DFT results

Compound  Symmetry  Case  Method  Remark  Result  experiment
B3N2P  P3m1  Si atom occupying a P lattice site, sublattice concentration 1/4  r2SCAN+rVV10  -  electronic density of states near the Fermi level (within about 0.4 eV) 0.057 states/eV per atom  -
HfSe2  -  sheet  DFT-PBE  -  CBM depth below vacuum 4.94 eV  -
TaSe2  P63/mmc  sheet, 2-layer slab  r2SCAN+D3(BJ)-ATM+SOC  -  electron work function 5.50 eV  TaSe2 (P63/mmc): work function = 5.5 eV (film, 4 layers, in-situ ultraviolet photoemission)
CoNiSi4  P4/mmm  Cu substituting for Ni, 1 in 4  DFT-PBE  -  substitutional energy 1.71 eV  -
SnSi5C6  P3m1  neutral Si vacancy (site 3 of 5), 48-atom cell, from the pure elements  MACE-MPA-0 (machine-learned potential)  -  E_form 5.57 eV  -
ilmenite NiTiO3  R-3  Fe substituting for Ni, 25% Fe  LDA+U  not the ground state; doubtful  calculated largest gap near EF 1.670 eV  -
B1 InN  -  -  DFT-PBEsol  -  atomic volume 12.5 Å³ per atom  InN (P63mc): volume = 15.39 Å³/atom (diffraction)
zinc-blende MnN  F-43m  O substituting for N, 1 in 16  r2SCAN+rVV10  -  electronic density of states near the Fermi level (within about 0.4 eV) 0.719 states/eV per atom; electron spin polarization in an energy window around EF -40.31 %; M_tot per cell 23.55 μB; maximum site-projected spin moment 3.018 μB  -
NaScZn4N4  P2/m  -  PET-OMAD-S (machine-learned potential)  -  atomic volume 11.2 Å³ per atom  -
In2Ga2P3As  Cmm2  -  GFN1-xTB (tight binding)  -  atomic volume 24.2 Å³ per atom  -
(11-20) MgScGaO4 surface  R3m  4.9 Å thick film  revTPSS  -  ionisation energy 5.49 eV  -
TiNbN2  P-6m2  neutral Nb-on-Ti antisite, 36-atom cell  DFT (LDA)  -  electronic density of states near the Fermi level (within about 0.4 eV) 0.425 states/eV per atom  -
ordered Hf0.75Zr0.25O2  Pmm2  Ti atom occupying a Hf lattice site (site 2 of 2), sublattice concentration 1/6  MACE-MPA-0 (machine-learned potential)  -  substitutional energy 1.70 eV  -
Ga2SbBi  R3m  Te atom occupying a Bi lattice site, dopant: Te, 25%  DFT-PBE  -  electronic density of states near the Fermi level (within about 0.4 eV) 0.182 states/eV per atom  -
ordered CoNiGe0.5Si1.5  Amm2  -  LAK  -  electronic density of states near the Fermi level (within about 0.4 eV) 0.248 states/eV per atom; electron spin polarization in an energy window around EF -31.94 %; maximum site-projected spin moment 1.003 μB  -
TiAl  P-6m2  -  DFT-PBE  doubtful: it includes the strain energy of another functional's geometry  E_form -0.25 eV/atom  TiAl (L10 (γ), P4/mmm): formation enthalpy = -75.3 kJ/mol (298 K)
Ga2BiSbTe6  -  sheet  AM05  doubtful: the cell and its end members may not have kept one structure  mixing energy relative to isostructural Bi3SbTe6 and Ga3SbTe6 sheets 25.41 meV atom⁻¹  -
La3YAl8  P-4m2  -  PET-OMAD-S (machine-learned potential)  -  atomic volume 21.1 Å³ per atom  -
(100) KLi2PS4 surface  I-42m  16.3 Å thick film  DFT-PBEsol  doubtful: it includes the strain energy of another functional's geometry  surface formation energy 0.35 J/m^2  -
ordered Sn0.5Si0.5S0.25Se1.75  P1  -  r2SCAN+D3(BJ)  doubtful: it includes the strain energy of another functional's geometry  E_form -0.48 eV/atom  -
InGaSb2  P3m1  (11-20) surface, 4.5 Å film  DFT-HSE06  -  ionisation energy 5.47 eV  -
ordered CdTe0.75Se0.25  P-43m  -  DFT-PBE  -  atomic volume 34.5 Å³ per atom  -
3R-MoSSe  R3m  sheet, 1 layer  PBE+D3(BJ)  -  cleavage energy 0.57 J/m^2  -
(001) rocksalt ScN surface  Fm-3m  4.5 Å thick film  PBE+D2  -  ionisation energy 3.37 eV  -